At the GGA-PBEsol level, tetragonal NaMnP (space group #129) (-1% biaxial strain parallel to (100)) shows a magnetic moment per atom of 0.42 μB/atom.
According to PBE+D3(BJ), trigonal MoReSn2S8 (space group #156) (-1% biaxial strain parallel to (0001)) has a computed band gap of 0.00 eV.
At the GGA-PBEsol level, BeLa3PS4 (space group P-43m) (+2% biaxial strain in the (001) plane) shows an average volume per atom of 25.3 Å³/atom.
According to GGA-PBEsol, Zn3P2 (space group Ia-3) (remark: doubtful: the gap is so narrow that the bands may be inverted) has a harmonic mean of the directional hole effective masses of 0.202 m_0.
According to WC, NbSiC2 (space group P3m1) (+2% biaxial strain in the (0001) plane, other dimensions held) has an average DOS within approximately ±0.2 eV of the Fermi level of 0.343 states/eV per atom.
According to GGA-PBEsol, a freestanding sheet of Ga4TeSeS2 (remark: doubtful) has an IP of 5.56 eV.
At the WC level, monoclinic Ni3PtSi4 (space group #6) (strained +6.75% in shear between [100] and [010]) shows a computed band gap of 0.00 eV.
At the rigid-ion Morse (force field) level, Fe2O3 (space group R-3c) (+1.6% biaxial strain in the (0001) plane) shows an average volume per atom of 9.7 Å³/atom. As measured, unstrained Fe2O3 (R-3c) has a volume of 10.06 Å³/atom (diffraction).
At the CHGNet 0.3.0 (machine-learned potential) level, Sr2TiCoO6 (space group P4/mmm) (+4.5% uniaxial strain along [001]) shows an average volume per atom of 12.1 Å³/atom.
According to GGA-PBEsol, a sheet of CdPb3O4 (+2.4% biaxial strain in its plane) (remark: doubtful) has a CBM depth below vacuum of 2.61 eV.
According to LAK, YAgOS (space group I-4m2) has a computed lowest direct bandgap of 2.109 eV.
According to PET-OMat-S (machine-learned potential), orthorhombic PVO4 (space group #65) has an average volume per atom of 9.2 Å³/atom. When PVO4 (Cmcm) is measured, the volume is 10.65 Å³/atom (diffraction).
At the GFN1-xTB (tight binding) level, delta′-dititanium nitride (space group #141) (-1% biaxial strain parallel to (001)) shows an average volume per atom of 12.2 Å³/atom. Experiment gives unstrained Ti2N (I41/amd) a volume of 12.58 Å³/atom (diffraction).
According to optB86b-vdW, rhombohedral NbV2MoO6 (space group #146) (remark: doubtful: it includes the strain energy of another functional's geometry) has a formation enthalpy of -2.31 eV/atom.
At the GGA-PBE level, rutile niobium dioxide shows an average volume per atom of 12.0 Å³/atom. In experiments on NbO2 (I41/a), the volume is 11.59 Å³/atom (diffraction).
At the GFN1-xTB (tight binding) level, orthorhombic GeSi3 (space group #63) (ε_[001] = +1.5%, uniaxial) shows an average volume per atom of 22.7 Å³/atom.